{"formula": "SnSb2Te4", "sg": "R-3m, No. 166", "case": "2D form, 2 layers", "xc": "HSE03", "ionization energy [eV]": 4.89}
{"formula": "CuCrO2", "sg": "C2/m, No. 12", "xc": "DFT (PBEsol)", "lattice constant a [Å]": 4.931, "lattice constant b [Å]": 2.958, "lattice constant c [Å]": 5.961}
{"formula": "Y2O3", "sg": "R-3c, No. 167", "case": "neutral vacant O site, 30-atom cell, Y-rich", "xc": "DFT (r2SCAN)", "formation energy [eV]": 0.70}
{"formula": "Al2InGa9N12", "sg": "Cm, No. 8", "case": "neutral Al on the Ga site (site 4 of 6), 24-atom cell", "xc": "PBE+D3(BJ)", "calculated widest gap near the Fermi level [eV]": 2.142, "calculated gap between filled and empty levels [eV]": 2.142}
{"formula": "CdI2-type SnSe2", "case": "2D form, 2 layers", "measured": "bulk SnSe2 (1T layered hexagonal (trigonal), P-3m1): band gap = 1.0 eV (optical absorption)", "xc": "r2SCAN+rVV10", "calculated band gap [eV]": 0.92}
{"formula": "SnPtSe4", "sg": "P-3m1, No. 164", "case": "Cl on the Se site (next to 3 Sn), 1 in 16", "xc": "PBE+D3(BJ)", "substitution energy [eV]": -0.56}
{"formula": "Pt2SSe3", "sg": "P3m1, No. 156", "case": "P on the S site, 1 in 4", "xc": "PBE+D3(BJ)", "density of states within about 0.4 eV of the Fermi level [states/eV per atom]": 0.226}
{"formula": "InGa3Se4", "sg": "Cm, No. 8", "case": "2D form, 2 layers", "xc": "DFT-LDA", "electron effective mass [electron masses]": 0.13}
{"formula": "Ru2CoNiAl4", "sg": "R-3m, No. 166", "case": "neutral Co on the Al site (8-fold site), 32-atom cell", "xc": "DFT (PBEsol)", "density of states within about 0.4 eV of the Fermi level [states/eV per atom]": 0.418, "spin polarisation near the Fermi level [%]": -17.91, "net spin moment of the cell [μB]": 2.759, "largest spin moment on one atom [μB]": 1.696}
{"formula": "InGaAl2O6", "sg": "R3", "xc": "DFT (PBEsol)", "bulk modulus [GPa]": 211}
{"formula": "HfZr3Pt4Ge4", "sg": "P-43m, No. 215", "xc": "PET-OMat-S (machine-learned potential)", "transverse speed of sound in a polycrystal [km/s]": 2.308, "elastic Debye temperature [K]": 284.4}
{"formula": "C14 CaMg2", "case": "neutral vacant Ca site, 36-atom cell", "xc": "DFT (PBEsol)", "density of states within about 0.4 eV of the Fermi level [states/eV per atom]": 0.671}
{"formula": "Ni (110) surface", "case": "8.7 Å film", "measured": "Ni (Fm-3m): mean surface energy = 2.28 J/m² (crystal-vapor)", "xc": "PET-OMat-S (machine-learned potential)", "surface energy [J/m²]": 2.45}
{"formula": "YCoO3 (11-20) surface", "sg": "R-3c, No. 167", "case": "10.7 Å film", "xc": "DFT-LDA", "remark": "doubtful: it includes the strain energy of another functional's geometry", "surface energy [J/m²]": 1.78}
{"formula": "HfZrO4", "sg": "C2/m, No. 12", "case": "2D form, 2 layers", "xc": "HSE06@PBE", "calculated band gap [eV]": 6.30}
{"formula": "BaLa2HfO6", "case": "(001) film, about 9 Å thick (on the ordered crystal's own axes)", "xc": "DFT (PBEsol)", "lattice constant a [Å]": 5.852, "lattice constant b [Å]": 6.343, "mean distance to the nearest neighbour [Å]": 2.166, "height between the outermost atoms [Å]": 7.967}
{"formula": "Au2HgSiTe4", "sg": "I-42m, No. 121", "xc": "DFT-LDA", "highest zone-centre vibration of the computed cell [cm⁻¹]": 330.9}
{"formula": "LiFeAs (100) surface", "sg": "P4/nmm, No. 129", "case": "7.6 Å film", "xc": "DFT (PBEsol)", "density of states within about 0.2 eV of the Fermi level [states/eV per atom]": 0.707, "spin polarisation near the Fermi level [%]": -31.11, "largest spin moment on one atom [μB]": 2.119}
{"formula": "MnFeTe2", "sg": "P-3m1", "case": "(10-10) surface, 3.5 Å film", "xc": "DFT-LDA", "calculated band gap [eV]": 0.00}
{"formula": "Zn2SSe", "sg": "P3m1", "case": "(11-20) surface, 7.8 Å film", "xc": "r2SCAN+D3(BJ)", "surface energy [J/m²]": 0.55}
{"formula": "VSi3C4", "sg": "P3m1, No. 156", "case": "P on the C site (site 3 of 4), 1 in 16", "xc": "SevenNet-0 (machine-learned potential)", "substitution energy [eV]": 1.28}
{"formula": "B2 CoFe (110) surface", "sg": "Pm-3m, No. 221", "case": "9.9 Å film", "xc": "DFT-LDA", "remark": "doubtful: it includes the strain energy of another functional's geometry", "surface energy [J/m²]": 3.05}
{"formula": "C38-type MnAlGe (100) surface", "case": "3.8 Å film", "xc": "DFT-LDA", "work function [eV]": 4.51}
{"formula": "Mg2Cd4Te5S", "sg": "Cm, No. 8", "xc": "DFT (r2SCAN)", "formation energy [eV per atom]": -0.78}